First-principles data

Q: What does PBE+U give for FeLiS<sub>2</sub>O<sub>8</sub> [#12] (-1.5% biaxial strain in the (100) plane)?
A: The calculated energy band gap is 1.59 eV.

Task: estimate the DFT-HSE06 result for MgLi<sub>2</sub>I<sub>4</sub> [#111].
Answer: calculated energy band gap 4.66 eV

Task: estimate the GW (G0W0@PBE) result for tetragonal HfO<sub>2</sub>.
Answer: calculated energy band gap 6.09 eV
Experiment gives HfO2 (monoclinic, P21/c) a band gap of 5.7 eV.

Q: What does DFT-PBE give for Ti<sub>4</sub>HfN<sub>5</sub> [#71] (at 8 GPa)?
A: The volume per atom is 9.8 Å³ per atom.

Task: estimate the r2SCAN+rVV10 result for Ga3B3N4P2 [P3m1] (at 3 GPa).
Answer: volume per atom 11.2 Å³ per atom

Q: What does MACE-MPA-0 (machine-learned potential) give for CuCoMn2Sb2 [P-4m2, tetragonal]?
A: The frequency of the lowest Γ-point optical mode (negative values denote imaginary frequencies) is 93.91 cm⁻¹.

Q: What does PET-OMat-S (machine-learned potential) give for NiZrSi<sub>4</sub> [#166]?
A: The bulk modulus is 121 GPa.

Q: What does rVV10 give for PdFe [#187]?
A: The density of states within about 0.2 eV of the Fermi energy is 0.997 states/eV per atom, the mean carrier speed at the Fermi energy is 3.182 10⁵ m/s, the spin polarization near the Fermi level is -71.53 % and the largest atomic spin magnetic moment is 2.890 μB.
When PdFe (P4/mmm) is measured, the ordered moment is 3.01 μB (powder, for Fe, neutron diffraction at room temperature).

Q: What does PBE+rVV10L give for 2H-TaS<sub>2</sub> (at 3 GPa)?
A: The volume per atom is 18.6 Å³ per atom.
As measured, TaS2 (P63/mmc) at ambient pressure has a volume of 19.18 Å³/atom (diffraction).

Task: estimate the GFN1-xTB (tight binding) result for AlGa<sub>6</sub>InN<sub>8</sub> [#6] (+1% biaxial strain in the (010) plane).
Answer: volume per atom 13.5 Å³ per atom

Q: What does PET-OMat-S (machine-learned potential) give for WO3 [Pm-3m] (+1.6% biaxial strain in the (110) plane, other dimensions held) (remark: without LO-TO splitting)?
A: The maximum zone-center phonon frequency (no LO-TO splitting) is 570 cm⁻¹.

Task: estimate the DFT-PBE result for BiBa<sub>2</sub>ScO<sub>6</sub> [#123].
Answer: volume per atom 15.6 Å³ per atom

Task: estimate the DFT-PBE result for chalcopyrite GaAgS<sub>2</sub> [#122].
Answer: volume per atom 22.3 Å³ per atom
As measured, it has a volume of 21.30 Å³/atom (diffraction).

Q: What does AM05 give for ZrHfO<sub>4</sub> [#166] (at 1.5 GPa)?
A: The calculated smallest valence-to-conduction band gap at the same k-point is 3.610 eV.

Q: What does DFT-PBEsol give for Ga<sub>2</sub>PAs [#115] (-0.5% biaxial strain in the (100) plane)?
A: The effective mass of electrons is 0.07 mₑ.

Task: estimate the LAK result for Ni<sub>2</sub>Si<sub>3</sub> [#164] (on the lattice of Pt2Si3).
Answer: density of states within about 0.2 eV of the Fermi energy 0.561 states/eV per atom